Simulation summary

With DFT-HSE06, we obtain for AgIn8Ga7Al16O48 (P1) a calculated band gap Eg of 2.74 eV.

Calculations on Si2Se3S (Cm) with DFT-HSE06 yield a calculated band gap Eg of 2.90 eV.

Calculations on Si5O4Se6 (C2221) with DFT-HSE06 yield a calculated band gap Eg of 3.48 eV.

Calculations on BaBe2As2 (I4/mmm) with DFT-HSE06 yield a calculated band gap Eg of 0.69 eV.

With DFT-HSE06, we obtain for RaHfTe₃ (Pnma, no. 62) a calculated band gap Eg of 0.85 eV.

With DFT-HSE06, we obtain for delta-AlO(OH) (Pmn2₁, no. 31) a calculated band gap Eg of 7.90 eV.

Calculations on MgSb₈ (R-3, no. 148) with r2SCAN+rVV10 yield a calculated band gap Eg of 0.00 eV.

With DD-r2SCANH with spin-orbit coupling, we obtain for Li3Cd2NbO6 (Fddd) a calculated band gap Eg of 5.25 eV.

Calculations on K₂Li₂CuGaSe₄ (Ibam, no. 72) with DFT-HSE06 yield a calculated band gap Eg of 2.65 eV.

With DFT-HSE06, we obtain for LiCuZnSiS₄ (I-4, no. 82) a calculated band gap Eg of 3.75 eV.

Calculations on Rb4Hf4SnO12 (P-3m1) with G0W0 with spin-orbit coupling yield a calculated band gap Eg of 5.91 eV.

With DFT-HSE06, we obtain for InAl2Sb3 (Cmc21) a calculated band gap Eg of 1.32 eV.

Calculations on Cd3(OH)2Br2Cl2 (R-3m) with HSE06+D3 yield a calculated band gap Eg of 2.28 eV.

With DFT-HSE06, we obtain for Sr6Zr3O10S2 (P21/c) a calculated band gap Eg of 3.90 eV.

Calculations on AgSc₁₅O₁₅(SeO₃)₇(SeO₄) (P1, no. 1) with DFT-HSE06 yield a calculated band gap Eg of 3.30 eV.

With DFT-HSE06, we obtain for Ce₃HfO₈ (C2/c, no. 15) a calculated band gap Eg of 3.42 eV.

Calculations on NiFe2O4 (I-42d) with DFT-r2SCAN yield a calculated band gap Eg of 1.05 eV.

Calculations on Zn₂PdRe₂TeO₁₄ (P-31c, no. 163) with r2SCAN+rVV10 yield a calculated band gap Eg of 2.26 eV.

With DFT-HSE06, we obtain for ordered Ba₁.₅Sr₁.₅ScIrO₆ (R32, no. 155) a calculated band gap Eg of 3.67 eV.

With DFT-r2SCAN, we obtain for FeCo₇Cu₂Te₂ (P3m1, no. 156) a calculated band gap Eg of 0.00 eV.

With DFT-HSE06, we obtain for MnSn₂O₅ (Cmcm, no. 63) a calculated band gap Eg of 1.56 eV.

With DFT-HSE06, we obtain for Os5As4S6 (P21/c) a calculated band gap Eg of 0.84 eV.

With DFT-HSE06, we obtain for CuGe2N3 (Cmc21) a calculated band gap Eg of 2.55 eV.

Calculations on SrGa₂Te₄ (Cccm, no. 66) with DFT-HSE06 yield a calculated band gap Eg of 1.07 eV. As measured, SrGa2Te4 (I4/mcm) has a band gap of 0.93 eV (powder, 295 K, diffuse reflectance).

With DFT-HSE06, we obtain for Al₇TiTa₁₆O₄₈ (Fmm2, no. 42) a calculated band gap Eg of 0.45 eV.

Calculations on GdIn₁₇As₆Se₃₆ (P1, no. 1) with DFT-HSE06 yield a calculated band gap Eg of 1.45 eV.

With DFT-r2SCAN, we obtain for Ca2Ir3Ga (R-3m) a calculated band gap Eg of 0.00 eV.

With DFT-r2SCAN, we obtain for CuAlF₄ (P2₁/c, no. 14) a calculated band gap Eg of 2.34 eV.

Calculations on Zr₅Al₂C₃ (R-3m, no. 166) with DFT-HSE06 yield a calculated band gap Eg of 0.00 eV.

With DFT-HSE06, we obtain for Sc₃InO₆ (R3, no. 146) a calculated band gap Eg of 5.66 eV.

Calculations on Ac₂O₃ (P2₁/m, no. 11) with DFT-HSE06 yield a calculated band gap Eg of 3.99 eV.

Calculations on Th₃Te (Pbcm, no. 57) with DFT-r2SCAN yield a calculated band gap Eg of 0.00 eV.